DFT results

r2SCAN predicts that LaZr₄N₅ [I4/m, #87] has a resistivity at 300 K of a square wire 8 nm wide in r2SCAN, with any correction for spin-orbit coupling of 34.6 μΩ cm, a Drude lifetime of the electrons at 300 K of 4.45 fs, a phonon-limited resistivity at 77 K by Ziman's formula in r2SCAN, with any correction for spin-orbit coupling of 2.80 μΩ cm, a plasma energy in r2SCAN of 6.55 eV, a rise of the phonon-limited resistivity with temperature at 300 K in r2SCAN, with any correction for spin-orbit coupling of 0.408 % per K and a ratio of the highest to the lowest resistivity by direction in r2SCAN, with any correction for spin-orbit coupling of 1.03.
r2SCAN gives Mn₂Pd₅Cu [I4/mmm, #139] a formation energy of -0.4 eV per atom.
HSE06 predicts that wurtzite CdS [P63mc] (temperature: 300) has a lattice thermal conductivity in its best direction at 300 K by the Boltzmann equation in HSE06 of 17.77 W/(m K), a mean lattice thermal conductivity with one isotope of each element at 300 K by the Boltzmann equation in HSE06 of 17.49 W/(m K), a share of the heat-carrying phonons' scattering that is by four-phonon collisions at 300 K by the Boltzmann equation in HSE06 of 30.4 %, a free path beyond which half of the heat is carried at 300 K by the Boltzmann equation in HSE06 of 193.9 nm, a lattice thermal conductivity along a at 300 K by the Boltzmann equation in HSE06 of 16.17 W/(m K) and a lattice thermal conductivity along b at 300 K by the Boltzmann equation in HSE06 of 16.17 W/(m K). In experiments on it, the thermal conductivity is 14 W/(m K) (greenockite, in the basal plane).
r2SCAN gives a BaAgZn(112̄2) slab [P6̄m2, #187] a work function of 2.6 eV.
r2SCAN+rVV10 gives an Ag₂Ga₂Te₃S(001) slab [C2, #5] a surface energy of 0.5 J/m².
r2SCAN predicts that Na3NiO3 [P-1] has a formation energy of -1.4 eV per atom.
r2SCAN predicts that CuAsSe [Pmn2₁, #31] has a density of 6.38 g/cm³, an energy above competing phases of 109 meV/atom, a cohesive energy of 3.16 eV/atom and a states at Fermi level of 0.39 per eV per atom. As measured, CuAsSe (Pbcn) has a density of 5.5 g/cm³ (single crystal, measured density).
r2SCAN predicts that the (10-14) surface of Ba2Mn2Bi2O [P63/mmc] has a surface energy of 0.9 J/m².
r2SCAN predicts that calcite-type FeBO₃ has a largest atomic moment of 3.94 μB, a magnetisation of 0.00 T and a lead of parallel spins over the best other order of -165 meV per magnetic atom. In experiments on it, the ordered moment is 4.7 μB (for Fe, at 77 K) and the saturation magnetisation is 0.0115 T (300 K).
Meep, on r2SCAN+rVV10 predicts that Y₆FeSb₂ [P6̄2m, #189] has a wire-grid extinction ratio at 248 nm of 25.2 dB and a wire-grid transmittance at 248 nm of 46 %.
HSE06 gives CaPbTi₂O₆ [Amm2, #38] a theoretical least direct gap of 3.88 eV, a density of 5.66 g/cm³ and an energy above competing phases of 8 meV/atom.
LDA gives Y₄Mg₃Ir₂ [P2/m, #10] a formation energy of -0.5 eV per atom.